Computed values

With PBEsol, we obtain for In₅P₄As (space group I4̄m2) a bulk modulus B0 of 64 GPa.
With HSE06, we obtain for TiRhCuPb intermetallic (space group F4̄3m) a volume of 16.0 Å³/atom.
With r²SCAN, we obtain for Pd2AuSn (space group Fm-3m) a volume of 16.9 Å³/atom.
Calculations on Na₂PdF₃Br (space group Amm2) with PBEsol yield an E_form of -1.80 eV per atom.
With LAK, we obtain for MoSeTe (space group Pm) (remark: doubtful: it includes the strain energy of another functional's geometry) an E_form of -0.41 eV per atom.
With MACE-MPA-0+D3(BJ) (machine-learned potential), we obtain for CaPbCdO₂ICl (space group Cm) a bulk modulus B0 of 42 GPa.
With r²SCAN, we obtain for Ca₂AuBi intermetallic (space group Fm3̄m) a modulus of rigidity (Hill average) of 26.08 GPa, a polycrystalline Young's modulus (Hill) of 65.88 GPa, an elastic modulus C11 of 100.2 GPa, an elastic modulus C12 of 19.35 GPa and an elastic modulus C44 of 19.31 GPa.
Calculations on IrNi intermetallic (space group R3̄m) with PBEsol yield a volume of 12.4 Å³/atom.
Calculations on h-BN-type MgO (at 8 GPa) with r²SCAN+D4 yield a volume of 10.3 Å³/atom. When MgO (Fm-3m) at ambient pressure is measured, the volume is 9.28 Å³/atom (77 K, diffraction).
With OFR2, we obtain for Pt3Pd2Cu (space group P-3m1) a density of states N(E) averaged over approximately EF ± 0.2 eV of 1.538 states/eV per atom.
With r²SCAN, we obtain for LiTiCu4 (space group F-43m) a volume of 13.0 Å³/atom.
Calculations on PtSe₆Br₂ (space group P1̄) with rVV10 yield a lowest ω_opt(Γ) (< 0 if imaginary) of 47.58 1/cm.
Calculations on the silver calcium lead bromide Ag₂CaPbBr₆ (space group R3) with PBEsol (remark: doubtful) yield a hole effective mass (harmonic mean over directions) of 0.923 m0.
Calculations on the indium copper gallium oxide In₂CuGa₃O₆ (space group C2/m) with r²SCAN yield an a-axis lattice constant of 5.150 Å, a lattice parameter b of 8.894 Å, a unit-cell parameter c of 6.578 Å, a ρ of 6.826 g/cm^3, a nearest-neighbor distance averaged over all atoms of 2.011 Å and a conventional unit cell angle β of 105.0 °.
Calculations on the copper cadmium indium sulfide CuCdInS₃ (space group Cm) with LDA yield a modulus of rigidity (Hill average) of 23.43 GPa, a polycrystalline Young's modulus (Hill) of 64.08 GPa, an isotropic Poisson ratio (VRH) of 0.367, a longitudinal wave velocity of the polycrystalline aggregate of 4.733 km s⁻¹ and a shear sound speed (polycrystalline) of 2.167 km s⁻¹.
With PBEsol, we obtain for Co2Zn2Ge (space group P-3m1) (remark: without LO-TO splitting) a highest-frequency Γ mode without LO–TO splitting of 296 1/cm.